Computed values

DFT-LDA predicts that MoZrTe4 (P-6m2) has a DOS within ~0.2 eV of E_F of 0.399 states/eV per atom.
DFT (PBE) predicts that a sheet of Al2SeS (+2% biaxial strain in its plane) has an average nearest-neighbor distance of 2.422 angstrom, a thickness between the outermost atoms of 4.751 angstrom, a smallest first-neighbour distance of aluminum of 2.379 angstrom and a distance from Al to its farthest first-shell neighbor of 2.589 angstrom.
rSCAN gives SnPbAu2S5 (P3m1) a DOS within ~0.2 eV of E_F of 0.527 states/eV per atom.
DFT (PBE) gives InGa2Sb3 (P3m1) (remark: doubtful) an elastic modulus C44 of 21.70 GPa, a Poisson's ratio (Voigt–Reuss–Hill average) of 0.273, a calculated Vickers hardness (empirical relation) of 3.328 GPa, a polycrystalline longitudinal sound velocity of 3.640 km s⁻¹, a transverse sound velocity v_t of the polycrystalline aggregate of 2.034 km s⁻¹ and an elastic-constant Debye temperature T_D of 211.9 K.
LDA (VWN) gives B2 MgAu (Pm-3m) (remark: doubtful) an average electron speed at the Fermi level of 13.47 10⁵ m/s.
r2SCAN meta-GGA predicts that HfTaC2 (P6_3mc) (remark: doubtful) has a DOS within ~0.2 eV of E_F of 0.348 states/eV per atom.
DFT-LDA gives Cs2HF (R-3m) (remark: doubtful) a lowest zone-center optical phonon frequency (negative if imaginary) of 47.51 cm^-1.
DFT (PBEsol) gives SnFe6LiGe3 (R3m) an a-axis lattice constant of 5.051 angstrom, a unit-cell edge length c of 19.44 angstrom, a crystal density of 7.870 g/cm^3, an average nearest-neighbor distance of 2.443 angstrom, a smallest first-neighbour distance of iron of 2.428 angstrom and a distance from Fe to its farthest first-shell neighbor of 3.110 angstrom.
SCAN gives MoPtSe3Te (P3m1) a theoretical E_gap of 0.00 eV.
In experiments on MgLu2S4 (Fd-3m), the volume is 23.44 Å³/atom (diffraction). PET-OMat-S (machine-learned potential) gives MgLu2S4 (Fd-3m) a volume per atom of 23.7 Å³/atom.
DFT-LDA predicts that clinopyroxene MgGeO3 has a hole conductivity effective mass (directional harmonic mean) of 1.918 m_e.
DFT (PBEsol) gives VWO4 (Cmmm) (under uniaxial strain of -1% in the [100] direction) an a-axis lattice constant of 6.561 angstrom, a cell length b of 6.784 angstrom, a unit-cell edge length c of 2.791 angstrom, a crystal density of 7.989 g/cm^3, an average nearest-neighbor distance of 1.935 angstrom and a smallest first-neighbour distance of vanadium of 1.943 angstrom.
DFT (PBE) predicts that In3GaN4 (C2/m) (+1.6% biaxial strain in the (001) plane) (remark: doubtful: the gap is so narrow that the bands may be crossed or inverted) has a theoretical direct band gap of 0.776 eV.
MACE-MPA-0 (machine-learned potential) gives NiTiSi4 (R-3m) an elastic modulus C44 of 81.29 GPa.
r2SCAN meta-GGA predicts that a nanosheet of CrSBr (uniaxial strain of +2.4% in the sheet plane, transverse to the shortest primitive vector) has a largest atomic spin magnetic moment of 3.072 μB, an energy relative to the unstrained structure of 5.094 meV atom⁻¹ and a uniaxial stress (tension positive) of 2.394 N/m.
DFT (PBE) gives SnGeO4 (Cmmm) ((010) in-plane biaxial strain of +1.5%) (remark: doubtful: the gap is so narrow that the bands may be inverted) a hole conductivity effective mass (directional harmonic mean) of 1.430 m_e.